Calculated properties

a (11-20)-oriented trigonal ordered InP0.5As0.5 surface [P3m1, #156] (8.6 Å thick film) was studied in GGA-PBE, where its surface energy per unit area equals 0.43 J m-2. Within DFT-LDA, a (1 0 0)-oriented orthorhombic TiHfN surface [Cmmm, #65] (13.9 Å thick film) is found to have an E_vac − EF of 3.13 eV. Within GGA-PBE, rhombohedral ordered Ga0.8Al0.2Sb [R3m, #160] is found to have a harmonic average of the effective mass of holes over crystal directions of 0.053 m0. rhombohedral GaInS3 [R32, #155] was studied in RPBE (remark: doubtful), where its calculated width of the largest electronic gap close to EF equals 0.666 eV and its calculated energy of the lowest unoccupied state relative to the highest occupied state equals 0.666 eV. Experimentally, GaInS3 (P61) has a band gap of 2.73 eV (imaging spectroscopic ellipsometry). a (1 0 0)-oriented monoclinic NiFe4 surface [C2/m, #12] (5.8 Å thick film) was studied in GGA-PBE, where its net spin moment equals 2.36 Bohr magnetons per atom. a (0 0 1)-oriented rock-salt titanium monocarbide surface [Fm-3m, #225] (12.9 Å thick film) was studied in GGA-PBEsol, where its mean distance to the closest neighbouring atom equals 2.109 angstrom, its distance between the top and bottom atomic planes of the slab equals 10.81 angstrom and its closest atom–atom distance equals 2.062 angstrom. Within DFT-LDA, a (1 0 0)-oriented tetragonal ZnZr2 surface [I4/mmm, #139] (4.9 Å thick film) is found to have an E_vac − EF of 3.74 eV. Within HSE06 hybrid DFT, a (11-20)-oriented trigonal Cd2MgO3 surface [P3m1, #156] (8.7 Å thick film) is found to have a calculated minimum direct band gap of 2.213 eV. a (0 1 0)-oriented orthorhombic CoFe3 surface [Cmmm, #65] (4.0 Å thick film) was studied in GGA-PBEsol, where its E_vac − EF equals 4.94 eV. Within WC, cubic Ti2LaKO6 [Fm-3m, #225] is found to have a formation energy per atom of -3.31 eV/atom. Within GGA-PBE, a slab model of the (001) surface of ordered Mg0.5Zn0.5O (thickness t ≈ 11 Å) is found to have a CBM depth below vacuum of 3.04 eV. Within r2SCAN meta-GGA, PtCoO2 [R-3m] is found to have an electronic DOS in a window of about ±0.4 eV centered on the Fermi energy of 0.176 states/eV per atom. Within GGA-PBEsol, HgMg3S2Te2 [P1] is found to have a V/N of 28.0 Å³/atom. Within PET-OMat-S (machine-learned potential), a (1 0 0)-oriented monoclinic Zr5HfN6 surface [C2/m, #12] (20.7 Å thick film) is found to have a surface energy per unit area of 1.23 J m-2. The (10-10) surface of wurtzite CdTe [P63mc] (12.1 Å film) was studied in HSE06 hybrid DFT, where its ionisation energy equals 5.80 eV. In the lab, CdTe (phase not stated) shows an ionisation energy of 5.78 eV (p-type, quoted as hole affinity). Within GGA-PBEsol, a neutral vacancy on the aluminum sublattice (site 1 of 2) in rhombohedral Al2GaScO6 [R3, #146] (40-atom simulation cell, with respect to the elemental phases) (remark: doubtful: it includes the strain energy of another functional's geometry) is found to have a defect formation energy of 12.29 eV. Within GGA-PBE, a lead dopant on a platinum site in cubic PtIrMo6 [Pm-3, #200] (1-in-4 replacement) (remark: doubtful: the average over energy may be far from the value at the Fermi level itself, and can even change the other way) is found to have an electronic DOS in a window of about ±0.4 eV centered on the Fermi energy of 1.045 states/eV per atom. CuZnS2 [P3m1] was studied in PET-OMat-S (machine-learned potential), where its incompressibility equals 74 GPa. Within GGA-PBEsol, an indium dopant on a silicon site (next to 2 Co, 2 Ni and 6 Si) in orthorhombic Ni4CoSi10 [Immm, #71] (x_In = 5%) (remark: doubtful: the average over energy may be far from the value at the Fermi level itself, and can even change the other way) is found to have an electronic DOS in a window of about ±0.4 eV centered on the Fermi energy of 0.222 states/eV per atom. Within PET-MAD-S 1.6+D3(BJ) (machine-learned potential), a (1 1 0)-oriented aluminum arsenide surface (6.1 Å thick film) is found to have a surface energy per unit area of 1.03 J m-2. a (10-10)-oriented lonsdaleite germanium surface (hydrogen-terminated film, 3.5 Å thick) was studied in PET-OMat-S+D3(BJ) (machine-learned potential), where its E_surf with the bulk solid and H2 molecules as reference states equals 0.349 J m-2. A slab model of the (100) surface of TiTaSi2 (approximately 10 Å thick, indexed in the ordered unit cell, with Nb on the outermost Ti sites) was studied in r2SCAN meta-GGA, where its electronic DOS in a window of about ±0.2 eV centered on the Fermi energy equals 0.569 states/eV per atom. Within PET-OMat-S (machine-learned potential), monoclinic Ni3CoGeSi3 [Pm, #6] (remark: doubtful: the cell and its end members may not have kept one structure) is found to have an energy of mixing ΔE_mix (reference states: Ni4GeSi3 and Co4GeSi3, both in space group Pm) of -12.02 meV atom⁻¹. a (10-10)-oriented indium(III) nitride surface (6.1 Å thick film) was studied in GGA-PBE, where its ionisation energy equals 5.07 eV.